Crystal  Symmetry  System  Method  Average volume per atom [A^3/atom]  observed
orthorhombic CuAlS2  No. 31  -  CHGNet 0.3.0+D3(BJ) (machine-learned potential)  18.0  CuAlS2 (I-42d): volume = 18.38 Å³/atom (diffraction)
tetragonal Co3CuAl4  No. 123  -1.2% [100] uniaxial strain  PBEsol  11.6  -